First-principles data

According to LDA (VWN), Co2Cu [P4/mmm] has a density of states N(E) averaged over approximately E_F ± 0.2 eV of 1.505 states/eV per atom, an average v_F of 2.294 10⁵ m/s, a spin polarization near E_F of -80.97 % and a largest atomic spin magnetic moment of 1.738 μB.
At the r2SCAN level, ScIn2N3 [Cmc2_1] (ε_[001] = +0.5%, uniaxial) shows a lattice parameter a of 10.61 Å, a unit-cell edge length b of 6.120 Å, a unit-cell parameter c of 5.642 Å, a density ρ of 5.741 g cm⁻³, a mean NN distance of 2.124 Å and a d_min(In–first shell) of 2.164 Å.
At the PBE+D3(BJ) level, W3MoS4Se4 [Pmm2] (-1% biaxial strain parallel to (010)) shows an elastic strain energy of 3.262 meV atom⁻¹ and an average in-plane normal stress (+ tensile, − compressive) of -2.741 GPa.
At the PBE level, Li4NbO4 [I4/m] (+1% biaxial strain in the (001) plane) shows a density of states N(E) averaged over approximately E_F ± 0.2 eV of 0.030 states/eV per atom.
At the r2SCAN level, Mg3Hg3S5Se [P3m1] shows an average electron effective mass of 0.12 mₑ.
At the PBE level, PbSnSe2 [R-3m] (at the lattice parameters of PbSnS2) (remark: without LO-TO splitting) shows a highest Γ-point phonon frequency of 155 cm-1.
At the PBEsol level, hexagonal LaBr3 [P6_3/m] (under biaxial strain of +2.4% in the (0001) plane, other dimensions fixed) shows a total (electronic + ionic) dielectric constant of 10.1.
According to PBEsol, L10 TiGa (ε_[001] = +2.4%, uniaxial) has an average volume per atom of 15.2 A^3/atom.
At the PBEsol level, Zn2SSe [P3m1] shows an average volume per atom of 20.8 A^3/atom.
At the PBE+U level, InCuOTe [Pmm2] (at the lattice parameters of ScCuOTe) (remark: doubtful) shows a density of states N(E) averaged over approximately E_F ± 0.2 eV of 0.234 states/eV per atom.
At the PET-MAD-S 1.6 (machine-learned potential) level, VTi3Si8 [Amm2] shows an enthalpy of formation of -0.49 eV atom⁻¹.
According to Stillinger-Weber (force field), Hg2SeTe [P3m1] (on the lattice of Cd2SeTe) has a bulk elastic modulus of 47 GPa.
According to LDA, CuAlI3Br [Cm] (external pressure of 1.5 GPa) has a harmonic mean of the directional hole effective masses of 0.714 mₑ.
According to GFN1-xTB (tight binding), ZnGa6SiN8 [Pm] (at 12 GPa) has an average volume per atom of 11.5 A^3/atom.
At the r2SCAN level, delta-WN [P-6m2] (+3% biaxial strain parallel to (0001)) shows a density of states N(E) averaged over approximately E_F ± 0.2 eV of 0.494 states/eV per atom, an average v_F of 7.063 10⁵ m/s, an elastic strain energy of 35.82 meV atom⁻¹ and an average in-plane normal stress (+ tensile, − compressive) of 18.72 GPa.
At the PBEsol level, MgAl2CGe [P3m1] (external pressure of 6 GPa) shows a density of states N(E) averaged over approximately E_F ± 0.2 eV of 0.194 states/eV per atom.
At the LDA level, Sr2ZnWO6 [Fm-3m] (external pressure of 2 GPa) shows a harmonic mean of the directional hole effective masses of 0.687 mₑ.
At the PBEsol+D3(BJ) level, GeC [P3m1] shows an enthalpy of formation of 0.34 eV atom⁻¹.
According to PBEsol, Pb2SnNbO6 [P4/mmm] has an enthalpy of formation of -1.73 eV atom⁻¹.
At the rVV10 level, WRe3O12 [Pmm2] (ε_[100] = -0.8%, uniaxial) shows an elastic strain energy of 0.556 meV atom⁻¹ and a uniaxial stress (tension positive) of -1.849 GPa.
According to PBEsol, Cr4AlSnC2 [P-6m2] has a lattice parameter a of 2.921 Å, a unit-cell parameter c of 12.57 Å, a density ρ of 6.750 g cm⁻³, a mean NN distance of 2.153 Å, a d_min(C–first shell) of 1.960 Å and a maximum distance from C to its first-shell neighbors of 1.969 Å.
At the r2SCAN level, In2TeSe [P4/mmm] shows an enthalpy of formation of -0.16 eV atom⁻¹.
At the PBE+D3(BJ) level, TaO2 [P63/mmc] shows an average volume per atom of 12.5 A^3/atom. In experiments on TaO2 (I41/a), the volume is 11.31 Å³/atom (diffraction).
At the rev-vdW-DF2 level, Au7Pd3Sn2Bi3 [P3m1] (at the lattice parameters of Au7In3Sn2Bi3) shows a theoretical band gap of 0.00 eV.
According to PBE+D3(BJ), CdAsTe3 [C2/m] has an enthalpy of formation of 0.03 eV atom⁻¹.
At the LDA level, InGa3O6 [R-3] (ordered R-3 structure with 50% unlike-atom pairs) (remark: doubtful: it includes the strain energy of another functional's geometry) shows an enthalpy of formation of -2.10 eV atom⁻¹.
At the MACE-MPA-0 (machine-learned potential) level, Ga2AlPAs2 [C2] (remark: without LO-TO splitting) shows a highest Γ-point phonon frequency of 390 cm-1.
According to PBEsol, Mo4HgPb [C2/m] (external pressure of 3 GPa) has a lattice parameter a of 9.927 Å, a unit-cell edge length b of 3.306 Å, a unit-cell parameter c of 6.576 Å, a density ρ of 12.91 g cm⁻³, a mean NN distance of 2.723 Å and a d_min(Hg–first shell) of 2.888 Å.
At the LAK level, tetragonal PbTiO3 [P4mm] (remark: doubtful: it includes the strain energy of another functional's geometry) shows an enthalpy of formation of -2.66 eV atom⁻¹. In experiments on it, the formation enthalpy is -1194 kJ/mol (298 K, Kubaschewski's thermochemical tables).
At the PBE+D3(BJ) level, TaWSe4 [C2/m] (under biaxial strain of +3% in the (100) plane, other dimensions fixed) shows an elastic strain energy of 23.04 meV atom⁻¹ and an average in-plane normal stress (+ tensile, − compressive) of 5.768 GPa.
According to PET-MAD-S 1.6 (machine-learned potential), ZnGePSb [Pmm2] (remark: without LO-TO splitting) has a highest Γ-point phonon frequency of 336 cm-1.
At the GFN1-xTB (tight binding) level, zinc-blende CuBr (ε_[110] = +1.6%, uniaxial) (remark: without LO-TO splitting) shows a highest Γ-point phonon frequency of 169 cm-1. In the lab, unstrained CuBr (F-43m) shows a highest zone-centre phonon of 138 cm⁻¹ (single crystal, 80 K, Raman).